Calculated properties

formula; symmetry; case; functional; remark; result; measured
MnNi2Co; I4/mmm; -; DFT (PBEsol); without LO-TO splitting; top zone-centre optical mode 300 cm-1; -
PbCd3Te4; R3m; on the lattice of PbZn3Te4; DFT (PBEsol); -; directional harmonic mean hole mass ⟨1/m_h*⟩⁻¹ 0.396 m_e; -
CaIn; Pm-3m; -; HSE12s+SOC; -; "elastic tensor component C44 38.12 GPa; Poisson's ratio (Voigt–Reuss–Hill average) 0.229"; -
CrRu₂ZnN; P4/mmm, #123; -; DFT (PBEsol); -; volume per atom 12 Å^3/atom; -
Ga₃Al₂P₄As; R3m, #160; -; optPBE-vdW; -; heat of formation -0.5 eV atom⁻¹; -
Pb₂CdSnTe₄; R-3m, #166; -; DFT (PBEsol); without LO-TO splitting; top zone-centre optical mode 129 cm-1; -
hexagonal tricobalt nitride; -; +1.6% biaxial strain in the (10-10) plane; DFT (r2SCAN); doubtful; "strain energy 5.474 meV/atom; mean in-plane stress (negative in compression) 5.566 GPa"; -
AgCoCl₃; Cmc2₁, #36; -; HSE06+D3(BJ); -; highest spin magnetic moment among all atomic sites 2.646 μ_B; -
CoPt₃; P4/nmm, #129; -; optB88-vdW; -; total magnetic moment per atom 0.5 μB/atom; Co0.25Pt0.75 (Pm-3m): saturation moment per atom 0.61 μB
Y₂Mn₃OsSi₄; P-4m2, #115; -; DFT (r2SCAN); -; heat of formation -0.7 eV atom⁻¹; -
In₂AlSe₄; I-4, #82; -; PET-OMat-S (machine-learned potential); -; "elastic tensor component C11 37.00 GPa; elastic tensor component C12 20.45 GPa; elastic tensor component C13 20.22 GPa; elastic tensor component C33 26.83 GPa; elastic tensor component C44 16.24 GPa"; -
Ag₃NbS₃Se; R3m, #160; -; DFT (PBEsol); -; electron band mass 1.29 m_e; -
VCo₂Ga; Pm-3m, #221; -; PET-OMat-S (machine-learned potential); -; "G_Hill 89.07 GPa; Young's modulus (Voigt–Reuss–Hill average) 228.1 GPa; frequency of the highest optical mode at Γ in the computed cell 322.3 cm-1; energy relative to the ordered Fm-3m structure 54.89 meV/atom; Poisson's ratio (Voigt–Reuss–Hill average) 0.281; polycrystalline longitudinal elastic wave velocity v_l 5.979 km s⁻¹"; -
Co₃Cu; P-6m2, #187; +1.6% biaxial strain in the (0001) plane, other dimensions held; rSCAN; -; "density of states N(E) averaged over approximately E_F ± 0.2 eV 0.908 states/eV per atom; average v_F 2.927 10⁵ m/s; DOS spin polarization near E_F -70.33 %; highest spin magnetic moment among all atomic sites 1.819 μ_B"; -
Pt₅Ni₂; I4/mmm, #139; -; MS-PBEl; -; "density of states N(E) averaged over approximately E_F ± 0.2 eV 1.329 states/eV per atom; DOS spin polarization near E_F -6.15 %; highest spin magnetic moment among all atomic sites 0.796 μ_B"; -
Mg₄IrPtAl₂; P-6m2, #187; +1% biaxial strain in the (0001) plane; HSEsol; -; calculated E_gap 0.0 eV; -